## SnSi3C2Ge2 in P3m1
rev-vdW-DF2 results
unit-cell parameter a: 3.186 angstrom
unit cell dimension c: 14.93 angstrom
ρ_calc: 4.709 g/cm³
average distance from each atom to its closest neighbor: 2.094 angstrom

## Sn2Ge2SSe3 in Pm
rVV10 results
effective mass of electrons: 0.33 m_0

## rutile-type nickel fluoride
HSE06 results
computed minimum vertical band gap: 5.992 eV
highest spin magnetic moment among all atomic sites: 1.783 μ_B
observed: band gap = 9.0 eV, ordered moment = 2 μB (tetragonal, for Ni, 23 K)

## GeSb2Te4 (GST124) in No. 119
PBE results
enthalpy of formation: -0.01 eV/atom
observed: GeSb2Te4 (layered tetradymite-like, R-3m): formation enthalpy = -79.14 kJ/mol (298 K, silver-saturated, extrapolated from 455-505 K, EMF of galvanic cells)

## GaNbSe2Te2 in P-6m2
SCAN results
electronic density of states near the Fermi level (within about 0.2 eV): 1.092 states/eV per atom

## HfNiGe in F-43m
PBE results
remark: without LO-TO splitting
highest optical phonon frequency at Γ: 237 1/cm

## Ga4PAs3 in No. 160, ε_[0001] = -1.5%, uniaxial
PBE results
computed energy band gap: 0.48 eV
observed: Ga4PAs3 (alloy, F-43m): band gap = 1.72 eV (film, photoluminescence)

## cubic potassium bismuthide in No. 225, ε_[110] = -1%, uniaxial
r2SCAN results
E(ε) − E(0): 0.239 meV atom⁻¹
applied uniaxial stress (σ > 0 for tension): -0.178 GPa

## rock-salt silicon carbide
LDA results
electronic density of states near the Fermi level (within about 0.2 eV): 0.129 states/eV per atom
energy relative to the P63mc (form 1) phase: 674.8 meV atom⁻¹
Fermi velocity averaged over the Fermi surface: 5.099 10⁵ m/s

## CdZn2S3 in No. 44, under biaxial strain of +1% in the (100) plane
PBEsol results
E(ε) − E(0): 1.975 meV atom⁻¹
⟨σ_∥⟩ (tension positive): 1.326 GPa

## Rb2NaFeF6 in No. 225
PBEsol results
atomic volume: 15.0 A^3/atom
observed: volume = 15.15 Å³/atom (293 K, diffraction)

## InAlBi2 in No. 166
WC results
computed energy band gap: 0.00 eV

## rock-salt cesium bromide in No. 225
PBEsol results
atomic volume: 46.5 A^3/atom

## HfWO5 in No. 31, ε_[001] = -0.5%, uniaxial
PET-OMAD-S (machine-learned potential) results
atomic volume: 14.1 A^3/atom

## HfZrSn2Se8, sheet
MACE-MPA-0 (machine-learned potential) results
lowest q = 0 optical phonon frequency ν_opt (minus sign if imaginary): 36.19 1/cm

## MnCoSSe, sheet
PBEsol results
remark: doubtful
WF: 4.47 eV

## TiMoN2 in No. 156
PET-OMat-S (machine-learned potential) results
atomic volume: 9.9 A^3/atom

## Heusler Ni2CuSn, +2.4% strain along [111], no Poisson relaxation
PBE results
average distance from each atom to its closest neighbor: 2.599 angstrom
shortest bond length from Cu to its first coordination sphere: 2.596 angstrom
maximum distance from Cu to its first-shell neighbors: 2.674 angstrom

## Pd5AgSn2 in No. 25, at 2.5 GPa
PBE results
unit-cell parameter a: 4.680 angstrom
length of lattice vector b: 5.861 angstrom
unit cell dimension c: 4.819 angstrom
ρ_calc: 11.02 g/cm³
average distance from each atom to its closest neighbor: 2.795 angstrom
average Ag-site bond length (12 nearest neighbors): 2.874 angstrom

## GeHf2O6 in No. 21, under biaxial strain of +1% in the (100) plane
CHGNet 0.3.0 (machine-learned potential) results
E(ε) − E(0): 0.636 meV atom⁻¹
⟨σ_∥⟩ (tension positive): 0.495 GPa

## 4H-Au in P63/mmc
PET-OMat-S (machine-learned potential) results
Voigt–Reuss–Hill shear modulus: 9.88 GPa
Hill Young's modulus E_H: 28.92 GPa
second-order elastic constant C11: 148.9 GPa
second-order elastic constant C12: 132.3 GPa
second-order elastic constant C13: 120.8 GPa
second-order elastic constant C33: 146.5 GPa
observed: Au (Fm-3m): Young's modulus = 77 GPa (298 K, commercial purity); Au (fcc, Fm-3m): shear modulus = 28 GPa (polycrystal)

## NaLiTa2O6 in R3
PBE0@PBE results
computed energy band gap: 5.88 eV

## PbZnSe2 in No. 166
RPBE results
remark: doubtful: it includes the strain energy of another functional's geometry
enthalpy of formation: -0.41 eV/atom

## GeSi7C8 in No. 6
r2SCAN results
atomic volume: 10.5 A^3/atom